Simulation summary

r2SCAN meta-GGA predicts that triclinic MoZrHf₁₄O₃₂ in P1, No. 1 has a shear modulus of 103 GPa and a Young's modulus of 265 GPa. r2SCAN+rVV10 gives m-hafnium(IV) oxide a shear modulus of 105 GPa and a Young's modulus of 266 GPa. In experiments on HfO2 (P21/c), the shear modulus is 109.2 GPa (powder, sonic resonance at room temperature) and the Young's modulus is 240 GPa (monoclinic, 298 K). r2SCAN+U predicts that orthorhombic FeBiDy₂O₇ in Imma, No. 74 has a shear modulus of 91 GPa and a Young's modulus of 233 GPa. r2SCAN meta-GGA predicts that RuIn3 in P42/mnm has a shear modulus of 54 GPa and a Young's modulus of 135 GPa. r2SCAN meta-GGA gives monoclinic Zn₂Au₄Ag₅ in C2/m, No. 12 a shear modulus of 22 GPa and a Young's modulus of 61 GPa. r2SCAN meta-GGA predicts that orthorhombic FeVAs₂ in Pmc2₁, No. 26 has a shear modulus of 70 GPa and a Young's modulus of 166 GPa. r2SCAN meta-GGA predicts that tetragonal Mg₂SeS in P4̄m2, No. 115 has a shear modulus of 19 GPa and a Young's modulus of 52 GPa. r2SCAN+rVV10 gives trigonal HgGeTe in P3m1, No. 156 a shear modulus of 14 GPa and a Young's modulus of 34 GPa. r2SCAN+rVV10 predicts that orthorhombic CuRuTb in Imma, No. 74 has a shear modulus of 49 GPa and a Young's modulus of 133 GPa. r2SCAN meta-GGA predicts that Ca2TiO4 in I4/mmm has a shear modulus of 91 GPa and a Young's modulus of 228 GPa. r2SCAN+D4 gives TaBSe in R-3m a shear modulus of 48 GPa and a Young's modulus of 119 GPa. r2SCAN meta-GGA predicts that hexagonal InPdSm in P6̄2m, No. 189 has a shear modulus of 24 GPa and a Young's modulus of 67 GPa. r2SCAN+U gives βII-lithium cobalt orthosilicate a shear modulus of 50 GPa and a Young's modulus of 128 GPa. r2SCAN+U predicts that monoclinic Mn₂Li₄Si₃O₁₀ in C2/c, No. 15 has a shear modulus of 45 GPa and a Young's modulus of 115 GPa. r2SCAN meta-GGA predicts that orthorhombic Hf₃SiC in Cmcm, No. 63 has a shear modulus of 107 GPa and a Young's modulus of 265 GPa. r2SCAN meta-GGA gives La2Rh2Cd in P4/mbm a shear modulus of 21 GPa and a Young's modulus of 57 GPa. r2SCAN meta-GGA predicts that rhombohedral ScBi₃O₆ in R3̄, No. 148 has a shear modulus of 28 GPa and a Young's modulus of 73 GPa. DFT-LDA gives FeB-type zirconium monogermanide a shear modulus of 82 GPa and a Young's modulus of 208 GPa. r2SCAN meta-GGA gives tetragonal Bi₂ZnBa in I4/mmm, No. 139 a shear modulus of 21 GPa and a Young's modulus of 53 GPa. r2SCAN meta-GGA predicts that tetragonal Sc₅P₄Se in I4/m, No. 87 has a shear modulus of 71 GPa and a Young's modulus of 173 GPa. r2SCAN meta-GGA gives triclinic Ag₁₆Cu₈PtO₃₂P₇ in P1, No. 1 a shear modulus of 19 GPa and a Young's modulus of 52 GPa. r2SCAN+rVV10 gives Sc2GeSe in I41/amd a shear modulus of 56 GPa and a Young's modulus of 138 GPa. r2SCAN meta-GGA gives hexagonal Ni₁₃La₃B₂ in P6/mmm, No. 191 a shear modulus of 68 GPa and a Young's modulus of 178 GPa. r2SCAN meta-GGA gives Gd2CF2 in P-3m1 a shear modulus of 68 GPa and a Young's modulus of 170 GPa.